Simulation summary

According to rev-vdW-DF2, orthorhombic SiSe2 (Ibam) (+1.5% biaxial strain in the (001) plane) (remark: without LO-TO splitting) has a highest-frequency Γ mode without LO–TO splitting of 485 cm⁻¹. In experiments on unstrained SiSe2 (bulk chain structure of edge-sharing tetrahedra, Ibam), the highest zone-centre phonon is 515 cm⁻¹ (Raman). According to PBEsol, CrCo$_{2}$B$_{4}$ (Immm, No. 71) (remark: without LO-TO splitting) has a highest-frequency Γ mode without LO–TO splitting of 934 cm⁻¹. According to PBEsol, Na2LiCoH6 (Fm-3m) (remark: without LO-TO splitting) has a highest-frequency Γ mode without LO–TO splitting of 1908 cm⁻¹. At the SevenNet-l3i5 (machine-learned potential) level, NbGeC2 (P3m1) (remark: without LO-TO splitting) shows a highest-frequency Γ mode without LO–TO splitting of 700 cm⁻¹. According to MEAM (force field), Co$_{3}$Ni (R$\bar{3}$m, No. 166) (remark: without LO-TO splitting) has a highest-frequency Γ mode without LO–TO splitting of 296 cm⁻¹. According to SevenNet-0 (machine-learned potential), Cd2InBiO6 (R3) (remark: without LO-TO splitting) has a highest-frequency Γ mode without LO–TO splitting of 564 cm⁻¹. According to PBEsol+D3(BJ), Be$_{3}$HgS$_{4}$ (P$\bar{4}$3m, No. 215) (remark: without LO-TO splitting) has a highest-frequency Γ mode without LO–TO splitting of 573 cm⁻¹. According to LDA, a sheet of zinc chloride (in-plane strain: -0.75%, biaxial) (remark: without LO-TO splitting) has a highest-frequency Γ mode without LO–TO splitting of 295 cm⁻¹. At the PBEsol level, CdZnTe$_{2}$ (R3m, No. 160) (-3% (0001) biaxial strain) (remark: without LO-TO splitting) shows a highest-frequency Γ mode without LO–TO splitting of 183 cm⁻¹. At the r2SCAN level, FeGa$_{6}$Ge$_{2}$ (P$\bar{6}$2m, No. 189) (remark: without LO-TO splitting) shows a highest-frequency Γ mode without LO–TO splitting of 260 cm⁻¹. According to MEAM (force field), MnCo$_{7}$ (P$\bar{6}$m2, No. 187) (remark: without LO-TO splitting) has a highest-frequency Γ mode without LO–TO splitting of 266 cm⁻¹. At the PET-OMat-S (machine-learned potential) level, NiRhAl$_{4}$ (Cmmm, No. 65) (remark: without LO-TO splitting) shows a highest-frequency Γ mode without LO–TO splitting of 427 cm⁻¹. At the r2SCAN+D3(BJ) level, C$_{18}$H$_{12}$ClN$_{3}$O$_{3}$ (P$\bar{1}$, No. 2) (pressure: 2 GPa) (remark: without LO-TO splitting) shows a highest-frequency Γ mode without LO–TO splitting of 3301 cm⁻¹. At the PET-OMat-S (machine-learned potential) level, Ta2PdNi3Al2 (P3m1) (remark: without LO-TO splitting) shows a highest-frequency Γ mode without LO–TO splitting of 369 cm⁻¹. At the HSE06 level, BaCa2Zn2CdSn (R3m) (remark: without LO-TO splitting) shows a highest-frequency Γ mode without LO–TO splitting of 184 cm⁻¹. At the MACE-MPA-0 (machine-learned potential) level, InAlTe$_{2}$ (Cm, No. 8) (remark: without LO-TO splitting) shows a highest-frequency Γ mode without LO–TO splitting of 326 cm⁻¹. At the SevenNet-l3i5 (machine-learned potential) level, V$_{2}$PtPdGa$_{2}$ (P$\bar{6}$m2, No. 187) (remark: not the ground state; without LO-TO splitting) shows a highest-frequency Γ mode without LO–TO splitting of 227 cm⁻¹. According to LDA, CaZrN2 (R-3m) (remark: without LO-TO splitting) has a highest-frequency Γ mode without LO–TO splitting of 619 cm⁻¹. At the r2SCAN level, Li$_{2}$GeSe$_{3}$ (Cm, No. 8) (remark: without LO-TO splitting) shows a highest-frequency Γ mode without LO–TO splitting of 474 cm⁻¹. According to SevenNet-0 (machine-learned potential), NaAgS (Cmme, No. 67) (remark: without LO-TO splitting) has a highest-frequency Γ mode without LO–TO splitting of 290 cm⁻¹. According to MACE-MPA-0 (machine-learned potential), Ru$_{2}$NiAl$_{4}$ (R$\bar{3}$m, No. 166) (remark: without LO-TO splitting) has a highest-frequency Γ mode without LO–TO splitting of 349 cm⁻¹. At the AM05 level, antiperovskite La3InN (Pm-3m) (+3% biaxial strain in the (001) plane) (remark: without LO-TO splitting) shows a highest-frequency Γ mode without LO–TO splitting of 362 cm⁻¹. According to PET-MAD-S 1.6 (machine-learned potential), barium molybdate (I4$_{1}$/amd, No. 141) (remark: without LO-TO splitting) has a highest-frequency Γ mode without LO–TO splitting of 901 cm⁻¹. Measurements on BaMoO4 (I41/a) find a highest zone-centre phonon of 892 cm⁻¹ (spontaneous Raman). At the PBEsol+D3(BJ) level, CClN (Pmmn, No. 59) (pressure: 1.5 GPa) (remark: without LO-TO splitting) shows a highest-frequency Γ mode without LO–TO splitting of 2201 cm⁻¹. When CClN (Pmmn) at ambient pressure is measured, the highest zone-centre phonon is 2210 cm⁻¹ (polycrystal, 78 K, Raman). According to EAM (force field), TaMoCo$_{6}$ (I4mm, No. 107) (remark: without LO-TO splitting) has a highest-frequency Γ mode without LO–TO splitting of 287 cm⁻¹. At the EAM (force field) level, Ni$_{2}$AgAl$_{4}$ (R$\bar{3}$m, No. 166) (remark: without LO-TO splitting) shows a highest-frequency Γ mode without LO–TO splitting of 261 cm⁻¹. At the MACE-MPA-0 (machine-learned potential) level, LaCdSbS (R$\bar{3}$m, No. 166) (remark: without LO-TO splitting) shows a highest-frequency Γ mode without LO–TO splitting of 214 cm⁻¹. According to r2SCAN, In$_{5}$AgCu (I4mm, No. 107) (remark: without LO-TO splitting) has a highest-frequency Γ mode without LO–TO splitting of 127 cm⁻¹. At the PET-OMAD-S (machine-learned potential) level, Mg$_{4}$La$_{2}$PtCd (Amm2, No. 38) (remark: without LO-TO splitting) shows a highest-frequency Γ mode without LO–TO splitting of 269 cm⁻¹. According to r2SCAN, AgAlGeS$_{4}$ (I$\bar{4}$, No. 82) (remark: without LO-TO splitting) has a highest-frequency Γ mode without LO–TO splitting of 433 cm⁻¹. According to MACE-MPA-0 (machine-learned potential), Mn6FeCo5 (Immm) (remark: without LO-TO splitting) has a highest-frequency Γ mode without LO–TO splitting of 268 cm⁻¹. According to PBEsol, LiC$_{2}$Se$_{2}$ (C2/m, No. 12) (remark: without LO-TO splitting) has a highest-frequency Γ mode without LO–TO splitting of 1430 cm⁻¹.